First-principles data

tetragonal Fe-Ni-Au compound Fe<sub>2</sub>Ni<sub>3</sub>Au [P4/mmm, no. 123] (with the lattice vectors of Fe<sub>2</sub>Ni<sub>3</sub>Cu) was studied in SevenNet-l3i5 (machine-learned potential) (remark: without LO-TO splitting), where its maximum zone-center phonon frequency (no LO-TO splitting) equals 372 cm⁻¹.
Within PET-MAD-S 1.6 (machine-learned potential), rhombohedral AgIPbSe [R3m, no. 160] (remark: without LO-TO splitting) is found to have a maximum zone-center phonon frequency (no LO-TO splitting) of 127 cm⁻¹.
orthorhombic AsB<sub>4</sub>P<sub>2</sub>Sb [Amm2, no. 38] (pressure: 5 GPa) was studied in PBEsol (remark: without LO-TO splitting), where its maximum zone-center phonon frequency (no LO-TO splitting) equals 774 cm⁻¹.
Within MACE-MPA-0 (machine-learned potential), rhombohedral PbS<sub>2</sub>Se<sub>3</sub>Zn<sub>4</sub> [R3m, no. 160] (remark: without LO-TO splitting) is found to have a maximum zone-center phonon frequency (no LO-TO splitting) of 307 cm⁻¹.
cubic V-Rh-Sn compound VRhSn [F-43m, no. 216] was studied in r2SCAN (remark: without LO-TO splitting), where its maximum zone-center phonon frequency (no LO-TO splitting) equals 228 cm⁻¹.
Within PBEsol, cubic potassium platinum fluoride K<sub>2</sub>PtF<sub>6</sub> [Fm-3m, no. 225] (remark: without LO-TO splitting) is found to have a maximum zone-center phonon frequency (no LO-TO splitting) of 578 cm⁻¹.
CsBiSTe [R3m] was studied in HSE06 (remark: without LO-TO splitting), where its maximum zone-center phonon frequency (no LO-TO splitting) equals 205 cm⁻¹.
triclinic BrCaI<sub>2</sub>K [P1, no. 1] (biaxial ε<sub>∥</sub> = +2%, (001) plane) was studied in r2SCAN (remark: without LO-TO splitting), where its maximum zone-center phonon frequency (no LO-TO splitting) equals 191 cm⁻¹.
Within PBEsol, tetragonal GeSi<sub>2</sub> [I4<sub>1</sub>/amd, no. 141] (-1% strain applied along the [100] axis) (remark: without LO-TO splitting) is found to have a maximum zone-center phonon frequency (no LO-TO splitting) of 488 cm⁻¹.
monoclinic CaClI [C2/m, no. 12] was studied in r2SCAN+D3(BJ) (remark: without LO-TO splitting), where its maximum zone-center phonon frequency (no LO-TO splitting) equals 243 cm⁻¹.
Within HSE06, tetragonal lanthanum phosphide La<sub>2</sub>P [I4<sub>1</sub>/amd, no. 141] (remark: without LO-TO splitting) is found to have a maximum zone-center phonon frequency (no LO-TO splitting) of 270 cm⁻¹.
Ag2AsGaO4 [P-3m1] (on the lattice of Ag2InGaO4) was studied in MACE-MPA-0 (machine-learned potential) (remark: without LO-TO splitting), where its maximum zone-center phonon frequency (no LO-TO splitting) equals 584 cm⁻¹.
hexagonal chromium sulfide CrS [P6<sub>3</sub>/mmc, no. 194] was studied in BLYP (remark: not the ground state; doubtful; without LO-TO splitting), where its maximum zone-center phonon frequency (no LO-TO splitting) equals 258 cm⁻¹.
Within HSE06, ordered In<sub>0.25</sub>Ga<sub>0.25</sub>Al<sub>0.5</sub>Sb [Cm] (remark: without LO-TO splitting) is found to have a maximum zone-center phonon frequency (no LO-TO splitting) of 317 cm⁻¹.
Within AM05, NbHfO4 [I-4m2, #119] (remark: without LO-TO splitting) is found to have a maximum zone-center phonon frequency (no LO-TO splitting) of 612 cm⁻¹.
tetragonal Ir-Ni-In compound IrNiIn<sub>4</sub> [P4/mmm, no. 123] (with the lattice vectors of IrNiSn<sub>4</sub>) was studied in PET-OMat-S (machine-learned potential) (remark: without LO-TO splitting), where its maximum zone-center phonon frequency (no LO-TO splitting) equals 164 cm⁻¹.
orthorhombic GeHfO<sub>8</sub>Sn<sub>2</sub> [Immm, no. 71] was studied in r2SCAN (remark: without LO-TO splitting), where its maximum zone-center phonon frequency (no LO-TO splitting) equals 823 cm⁻¹.
Within PBEsol, rhombohedral lutetium scandium gallium nitride LuSc<sub>3</sub>GaN<sub>5</sub> [R3m, no. 160] (remark: without LO-TO splitting) is found to have a maximum zone-center phonon frequency (no LO-TO splitting) of 641 cm⁻¹.
Within PET-OMat-S (machine-learned potential), Hf2CrIn [P4/mmm] (+1.6% uniaxial strain along [100]) (remark: without LO-TO splitting) is found to have a maximum zone-center phonon frequency (no LO-TO splitting) of 195 cm⁻¹.
Within r2SCAN, CuAl [Pm-3m] (+0.8% biaxial strain in the (001) plane) (remark: doubtful: the k-mesh, or the interpolation on it, may be too coarse; without LO-TO splitting) is found to have a maximum zone-center phonon frequency (no LO-TO splitting) of 269 cm⁻¹.
rhombohedral SSe<sub>4</sub>Zn<sub>5</sub> [R3m, no. 160] was studied in PET-OMat-S (machine-learned potential) (remark: without LO-TO splitting), where its maximum zone-center phonon frequency (no LO-TO splitting) equals 301 cm⁻¹.
Within PBEsol, tetragonal Mg-Au-Zn compound Mg<sub>3</sub>AuZn<sub>2</sub> [P4/mmm, no. 123] (remark: without LO-TO splitting) is found to have a maximum zone-center phonon frequency (no LO-TO splitting) of 267 cm⁻¹.
tetragonal FH<sub>2</sub>MgRb [P4/mmm, no. 123] was studied in LDA (remark: without LO-TO splitting), where its maximum zone-center phonon frequency (no LO-TO splitting) equals 1169 cm⁻¹.
Within PBEsol+SOC, InAl3Bi4 [P3m1] (remark: without LO-TO splitting) is found to have a maximum zone-center phonon frequency (no LO-TO splitting) of 273 cm⁻¹.
trigonal Mo<sub>2</sub>Se<sub>5</sub>Te<sub>3</sub>Ti<sub>2</sub> [P3m1, no. 156] (+3% biaxial strain in (0001), no Poisson relaxation) was studied in r2SCAN+rVV10 (remark: without LO-TO splitting), where its maximum zone-center phonon frequency (no LO-TO splitting) equals 318 cm⁻¹.
Experimentally, SnS2 (P-3m1) has a highest zone-centre phonon of 339 cm⁻¹ (single crystal, room-temperature far-infrared reflectivity). Within rVV10, SnS2 [R-3m] (remark: without LO-TO splitting) is found to have a maximum zone-center phonon frequency (no LO-TO splitting) of 330 cm⁻¹.
orthorhombic magnesium vanadium oxide MgVO<sub>3</sub> [Cmcm, no. 63] (-1% strain applied along the [001] axis) was studied in HISS (remark: without LO-TO splitting), where its maximum zone-center phonon frequency (no LO-TO splitting) equals 1046 cm⁻¹.
Within MEAM (force field), monoclinic Co-Fe compound Co<sub>2</sub>Fe<sub>3</sub> [C2/m, no. 12] (biaxial ε<sub>∥</sub> = -1.2%, (001) plane) (remark: without LO-TO splitting) is found to have a maximum zone-center phonon frequency (no LO-TO splitting) of 316 cm⁻¹.
tetragonal Y-Zr-Sn compound YZrSn [P4/nmm, no. 129] (with the lattice vectors of YZrBi) was studied in r2SCAN (remark: without LO-TO splitting), where its maximum zone-center phonon frequency (no LO-TO splitting) equals 216 cm⁻¹.
Within r2SCAN, Cu4Zn2SiGeS8 [Pm] (on the lattice of Cu4Cd2SiGeS8) (remark: without LO-TO splitting) is found to have a maximum zone-center phonon frequency (no LO-TO splitting) of 473 cm⁻¹.
In the lab, Cu3N (cubic anti-ReO3, Pm-3m) shows a highest zone-centre phonon of 629.1 cm⁻¹ (film, FTIR reflectivity and transmissivity). anti-ReO3 Cu<sub>3</sub>N was studied in SevenNet-l3i5 (machine-learned potential) (remark: without LO-TO splitting), where its maximum zone-center phonon frequency (no LO-TO splitting) equals 511 cm⁻¹.
Within PET-MAD-S 1.6 (machine-learned potential), PbSi3 [P-6m2] (remark: without LO-TO splitting) is found to have a maximum zone-center phonon frequency (no LO-TO splitting) of 467 cm⁻¹.